Computed values

[MGGAC] CrZn₈ (space group I4/mmm): density of states within about 0.4 eV of the Fermi level = 0.263 states/eV per atom, spin polarisation near the Fermi level = -1.61 %, largest spin moment on one atom = 3.605 μB
[PET-OMat-S (machine-learned potential)] Sr₃CaAg₄ (space group P4/mmm), substitutional lead on the silver site, 1 in 16: substitution energy = -0.7 eV
[GGA-PBEsol] HfTaNb₄B₈ (space group C2/m): reflectance at 589 nm = 50.43 %, refractive index at 589 nm = 3.229, refractive index at 193 nm = 2.011, extinction coefficient at 193 nm = 2.044
[AM05] A15 Ta₃Au (space group Pm3̄n), substitutional hafnium on the tantalum site, 1 in 24 (remark: doubtful: it includes the strain energy of another functional's geometry): substitution energy = -0.4 eV
[r2SCAN meta-GGA] In₃Al₂PSb₄ (space group Cm), (010) face, 4.4 Å film: mean distance to the nearest neighbour = 2.565 Å, distance between the film's outermost nuclei = 3.205 Å, shortest distance between two atoms = 2.286 Å
[SevenNet-0 (machine-learned potential)] V₅Cr (space group P6₃/mmc), (101̄0) face, 12.8 Å film: surface energy = 2.5 J/m2
[HSE06 hybrid DFT] Y₃Ag₃Al₈ (space group C2/m), substitutional germanium on the aluminum site (5-fold site), 1 in 16: substitution energy = 0.2 eV
[r2SCAN meta-GGA] In₃Ga₂Te₅ (space group I4/mmm), (100) face, 8.6 Å film: work function = 4.6 eV
[HSE12s] Cd₃Zn₂S₂Te₃ (space group R3m), (112̄0) face, 4.3 Å film: ionization energy = 6.2 eV
[r2SCAN meta-GGA] CoPS (space group Pca2₁): elastic Debye temperature = 719.6 K
[GW (G0W0 from r2SCAN)] monazite-type LaAsO₄ (space group P2₁/c): computed widest gap near the Fermi level = 7.159 eV, computed gap between filled and empty levels = 7.159 eV
[MS1] wurtzite BP: volume = 12 Å³/atom; vs measured: BP (F-43m): volume 11.68 Å³/atom (diffraction)
[r2SCAN meta-GGA] KNa₂VSe₄, slab cut parallel to the (100) plane, about 11 Å thick (on the ordered crystal's own axes), with Te for the outermost Se: ionization energy = 5.6 eV
[r2SCAN meta-GGA] MoWB₄ (space group Cm): volume = 9 Å³/atom
[r2SCAN meta-GGA] Nb₄Mo₃Cr (space group P4/mmm), (110) face, 11.2 Å film (remark: doubtful: it includes the strain energy of another functional's geometry): surface energy = 2.7 J/m2
[DFT-LDA] NiGe₂ (space group Fm3̄m), (311) face, 8.5 Å film: density of states within about 0.2 eV of the Fermi level = 0.405 states/eV per atom
[r2SCAN meta-GGA] Eu₂MgSi₂O₇ (space group P4̄2₁m): density of states within about 0.4 eV of the Fermi level = 1.276 states/eV per atom, spin polarisation near the Fermi level = 99.89 %, largest spin moment on one atom = 6.855 μB
[HSE06 hybrid DFT] Rh₈Ni (space group I4/mmm) (remark: doubtful: it includes the strain energy of another functional's geometry): formation energy = 0.1 eV/atom
[HISS] trirutile Ta₂VO₆, substitutional phosphorus on the oxygen site (site 2 of 2), 1 in 24 (remark: not the ground state): computed gap between filled and empty levels = 1.490 eV, net spin moment of the cell = 11 μB, largest spin moment on one atom = 2.359 μB
[HSE06+D3] HgNO₃I (space group Pnma), nanosheet, 2 layers: cleavage energy = 0.2 J/m2
[HSE06 hybrid DFT] Na₂BaSiSe₄ (space group I4̄2m), neutral selenium on the silicon site, 32-atom cell, from the pure elements (remark: doubtful: it includes the strain energy of another functional's geometry): formation energy = 3.6 eV
[mTASK] Sr₃AlO₄F (space group I4/mcm), substitutional cadmium on the aluminum site, 1 in 4: net spin moment of the cell = 1.001 μB, largest spin moment on one atom = 0.227 μB
[DFT-LDA] Cs₂NaTlF₆ (space group Fm3̄m): computed widest gap near the Fermi level = 3.632 eV, computed gap between filled and empty levels = 3.632 eV
[HISS+SOC] Sr₂CaMg₃, slab cut parallel to the (110) plane, about 9 Å thick (on the ordered crystal's own axes), with Y for the outermost Ca: computed band gap = 0.0 eV